First-principles data

According to DFT-r2SCAN, Ni2RuPd (P4/mmm) has a theoretical bandgap energy of 0.0 eV.
According to r2SCAN+U, CrAg3Cl2F6 (C2/m) has a theoretical bandgap energy of 0.0 eV.
According to DFT-HSE06, Ag3CrP2O8 (C2/m) has a theoretical bandgap energy of 3.4 eV.
According to DFT-r2SCAN, KCe2PaO8 (P2/m) has a theoretical bandgap energy of 1.4 eV.
At the GW (G0W0@r2SCAN) level, potassium trivanadate (KV3O8) (P21/m) shows a theoretical bandgap energy of 3.6 eV. Measurements on it find a band gap of 1.91 eV (powder, diffuse reflectance).
At the DFT-r2SCAN level, Rh5Ni6Mn (Immm) shows a theoretical bandgap energy of 0.0 eV.
According to GW (G0W0@r2SCAN), HfTiO4 (P-1) has a theoretical bandgap energy of 5.2 eV. Experimentally, HfTiO4 (orthorhombic, Pbcn) has an optical gap of 3.42 eV (film, as deposited, indirect allowed transition, XPS Hf:Ti 0.48:0.52, optical absorption).
According to DFT-HSE06, SrCmIO6 (P-31c) has a theoretical bandgap energy of 3.6 eV.
According to DFT-HSE06, Ce2SeCl2 (R-3m) has a theoretical bandgap energy of 0.0 eV.
According to DFT-HSE06, Sc3Li4SbS8 (R-3m) has a theoretical bandgap energy of 1.8 eV.
According to DFT-HSE06, Mn4GeS8 (R-3m) has a theoretical bandgap energy of 0.0 eV.
At the r2SCAN+rVV10 level, C9H15NO (P21) shows a theoretical bandgap energy of 5.2 eV.
According to DFT-HSE06, Cs2CdO2 (C2/m) has a theoretical bandgap energy of 2.7 eV.
According to DFT-HSE06, NaClF2 (R-3m) has a theoretical bandgap energy of 4.2 eV.
At the DFT-r2SCAN level, PtIrVTa (Pmmm) shows a theoretical bandgap energy of 0.0 eV.
At the DFT-r2SCAN level, CaCu6Ga4 (P-6m2) shows a theoretical bandgap energy of 0.0 eV.